* RbIr2As2 in I4/mmm, No. 139: AM05 heat of formation -0.40 eV per atom
* Al4AsS3 in I4/mmm, No. 139: SevenNet-0 (machine-learned potential) volume per atom 16.8 Å³ per atom
* LiGaSe2 (lithium gallium selenide) in P-4m2, No. 115: SevenNet-l3i5 (machine-learned potential) compression modulus 36 GPa
* Cs2SrSe2O8 in R-3m, No. 166: GGA-PBEsol heat of formation -1.60 eV per atom
* Sc2N in P-3m1, No. 164: HSE average DOS within approximately ±0.2 eV of the Fermi level 0.674 states/eV per atom, ⟨vF⟩ 3.144 10⁵ m/s, elastic tensor component C11 243.5 GPa, elastic tensor component C12 68.31 GPa, elastic tensor component C13 32.08 GPa, elastic tensor component C33 218.8 GPa
* Ag2LiRhH6 in P-3m1, No. 164: HSE12s theoretical energy gap 1.93 eV
* Ta2Fe in P-3m1, No. 164, under an applied pressure of 2.5 GPa: GGA-PBEsol (remark: without LO-TO splitting) top zone-centre optical mode 224 cm^-1
* KC4N3 (potassium tricyanomethanide) in P-1, No. 2: r²SCAN lattice constant a 3.851 Å, b lattice parameter 8.703 Å, c lattice constant 8.839 Å, mass density 1.500 g/cm^3, mean nearest-neighbour (NN) spacing 1.404 Å, average bond length from K to its 7 closest atoms 2.892 Å [experiment: a = 3.85, b = 8.675, c = 8.846 Å (single crystal, 203 K, single-crystal X-ray diffraction, on the paper's own axes)]
* eta-AuSn4 in Ccce, No. 68, +1.5% [100] uniaxial strain: MACE-MPA-0 (machine-learned potential) volume per atom 26.3 Å³ per atom [experiment: unstrained AuSn4 (Aea2): volume = 24.84 Å³/atom (diffraction)]
* Y2ScNa3O6 in C2/m, No. 12, same cell size and shape as Y2ScCu3O6: HSE theoretical energy gap 3.51 eV
* BaSi2 in P4332, +1.2% biaxial strain in the (001) plane: PET-OMat-S (machine-learned potential) volume per atom 26.2 Å³ per atom [experiment: unstrained BaSi2 (P-3m1): volume = 25.20 Å³/atom (diffraction)]
* SrCaAl4O8 in Pm: GGA-PBEsol modulus of rigidity (Hill average) 87.67 GPa, E_Hill 221.5 GPa, frequency of the highest optical mode at Γ in the computed cell 710.0 cm^-1, ΔE_mix vs. P21/m CaAl2O4 and P21/m SrAl2O4 7.306 meV per atom, Poisson's ratio (Voigt–Reuss–Hill average) 0.263, longitudinal sound velocity vl (polycrystalline) 8.234 km/s
* RuCu2Al2 in P3m1, No. 156: AM05 heat of formation -0.12 eV per atom
* pyrite-type SiN2: r²SCAN Poisson's ratio (Voigt–Reuss–Hill average) 0.111, longitudinal sound velocity vl (polycrystalline) 14.08 km/s, shear sound speed (polycrystalline) 9.317 km/s, elastic Debye temperature θD 1565 K
* TiHfSb in I4/mmm, No. 139: r²SCAN volume per atom 20.7 Å³ per atom
* InAl2P2As in P3m1: HSE theoretical lowest direct band-gap energy E_dir 1.934 eV
* Mo4SiC2P in P-6m2: r²SCAN heat of formation -0.17 eV per atom
* BaAuAgSn2 in F222, No. 22: optPBE-vdW average DOS within approximately ±0.4 eV of the Fermi level 0.427 states/eV per atom
* Ba2SrMgZn2Se6 in C2/m, No. 12: SOGGA heat of formation -1.42 eV per atom
* TaRh2Zn in P4/mmm, No. 123: PET-MAD-S 1.6 (machine-learned potential) (remark: without LO-TO splitting) top zone-centre optical mode 208 cm^-1
* Sr2PdPtAg2Ge4 in C222, No. 21: HSE heat of formation -0.54 eV per atom
* FeGa2Te4 in P-42m, No. 111, -2.4% [001] uniaxial strain: GGA-PBEsol (remark: not the ground state) lowest Γ-point phonon frequency excluding acoustic modes (imaginary reported as negative) 51.08 cm^-1
* Sc2RuIr in Fm-3m: r²SCAN average DOS within approximately ±0.2 eV of the Fermi level 0.427 states/eV per atom, ⟨vF⟩ 7.952 10⁵ m/s, modulus of rigidity (Hill average) 79.24 GPa, E_Hill 205.4 GPa, elastic tensor component C11 293.3 GPa, elastic tensor component C12 105.4 GPa
* Rb2TaSI5 in I4mm, on the lattice of Rb2TaSBr5: rev-vdW-DF2 lowest Γ-point phonon frequency excluding acoustic modes (imaginary reported as negative) -36.92 cm^-1
* InBr3 (indium(III) bromide) in C2/m, No. 12: HSE06+D3 average bond length from Br to its 2 closest atoms 2.689 Å
* NiAgTe in P4/nmm, No. 129: GGA-PBEsol ρ(300 K) 33.3 μΩ-cm
* Rb2CaZnF6 in Fm-3m, No. 225: vdW-DF-cx (remark: doubtful: it includes the strain energy of another functional's geometry) heat of formation -3.20 eV per atom
* TaNb2N3 in Imm2, No. 44: HSE theoretical energy gap 0.85 eV
* Ag2ZrSeTe2 in Cmc21, No. 36: PET-OMat-S (machine-learned potential) heat of formation -0.51 eV per atom
* SrCu2SiS3Se in P1, +1.6% biaxial strain in the (001) plane: GGA-PBEsol theoretical lowest direct band-gap energy E_dir 1.520 eV
* CsRbLa2O4 in P-6m2, No. 187, -1.5% (0001) biaxial strain: r²SCAN lattice constant a 3.695 Å, c lattice constant 13.55 Å, mass density 5.808 g/cm^3, mean nearest-neighbour (NN) spacing 2.602 Å, minimum first-shell coordination distance d_min of Rb 2.981 Å, distance from rubidium to the furthest atom in its first coordination sphere 2.981 Å
* NiPt3 in Pm-3m, on the lattice of TaPt3: r²SCAN theoretical energy gap 0.00 eV